First-principles data

F (space group Cmce)
functional: HSE06+D3
effective mass of electrons: 3.06 m0

Au4Ag4Ge (space group I4/mmm)
functional: MACE-MPA-0 (machine-learned potential)
incompressibility: 95 GPa

Mg2AlTaO6 (space group R3)
functional: DFT-PBEsol
minimum optical phonon frequency ω_min at the Γ point (imaginary modes negative): 197.1 cm^-1
relative permittivity ε_r (electronic contribution, averaged over directions): 3.996
n_avg (long-wavelength limit, mean over directions): 1.999
signed birefringence (n_ε − n_ω): -0.007

C6H8N2O2 (space group P21/c), at a pressure of 2 GPa
functional: HSE06+D3(BJ)
cell volume per atom: 7.8 A^3/atom
experiment: C6H8N2O2 (P21/c) at ambient pressure: volume = 8.64 Å³/atom (173 K, diffraction)

MgZn2Te3 (space group P-3m1)
functional: DFT-r2SCAN
density of states N(E) averaged over approximately E_F ± 0.4 eV: 0.336 states/eV per atom

LaAg2O4 (space group I41/a), -0.75% (001) biaxial strain
functional: PET-MAD-S 1.6+D3(BJ) (machine-learned potential)
cell volume per atom: 13.4 A^3/atom

Zn5SeTe4 (space group Cm)
functional: DFT-r2SCAN
effective mass of electrons: 0.12 m0

Au2CdSnS4 (space group Pmn21)
functional: SCAN
remark: doubtful: it includes the strain energy of another functional's geometry
enthalpy of formation: -0.30 eV/atom

Ag5Cu (space group P4/mmm)
functional: MACE-MPA-0 (machine-learned potential)
enthalpy of formation: 0.04 eV/atom

Co2FeAl (space group Fm-3m), +1.6% (110) biaxial strain
functional: PBEsol+DMFT
calculated bandgap energy: 0.00 eV

HfZrO4 (space group Cmmm)
functional: PBE0@PBE
calculated minimum vertical band gap: 6.355 eV

Hf4AuAsO2 (space group P-6m2)
functional: LAK
remark: doubtful: it includes the strain energy of another functional's geometry
enthalpy of formation: -1.40 eV/atom

CrF3 (space group Pm-3m)
functional: r2SCAN-L
magnetic moment: 0.75 μB per atom

Pd5Ga (space group Pmmn)
functional: BLYP
remark: doubtful: it includes the strain energy of another functional's geometry
enthalpy of formation: -0.21 eV/atom

KRbMnF5 (space group Pmmm)
functional: LDA+U
highest spin magnetic moment among all atomic sites: 3.730 Bohr magnetons

CoPd5 (space group C2/m)
functional: EAM (force field)
remark: without LO-TO splitting
highest optical phonon frequency at Γ: 228 cm^-1

LiKPb2Cl6 (space group R3)
functional: SevenNet-l3i5 (machine-learned potential)
arithmetic mean of the Voigt and Reuss shear moduli: 5.96 GPa
Young's modulus (Voigt–Reuss–Hill average): 16.09 GPa
single-crystal elastic constant C11: 25.25 GPa
single-crystal elastic constant C12: 16.51 GPa
single-crystal elastic constant C13: 13.49 GPa
single-crystal elastic constant C33: 24.33 GPa

C7H8O2Te (space group P-1), at a pressure of 4 GPa
functional: HSE06+D3(BJ)
effective mass of electrons: 1.42 m0

KMgCuSe2 (space group P2/c)
functional: DD-PBE0
calculated bandgap energy: 3.56 eV

V3Pd2Pt (space group P4/mmm), +1.6% [110] uniaxial strain
functional: mBEEF
cell volume per atom: 13.7 A^3/atom

BiSe2 (space group P-1)
functional: rVV10
remark: doubtful
effective mass of electrons: 0.13 m0

BaSrPdAg3Ga4 (space group I212121), +3% [001] uniaxial strain
functional: DFT-r2SCAN
cell volume per atom: 22.3 A^3/atom

A15 V3Ir (space group Pm-3n)
functional: DFT-r2SCAN
density of states N(E) averaged over approximately E_F ± 0.2 eV: 0.508 states/eV per atom

PbSnSeTe (space group Pmm2), (001) biaxial strain, ε_∥ = +2.4%, ε_⊥ = 0
functional: DFT-r2SCAN
average nearest-neighbor distance: 3.035 Å
minimum distance from Pb to its nearest neighbors: 3.024 Å
maximum distance from Pb to its first-shell neighbors: 3.339 Å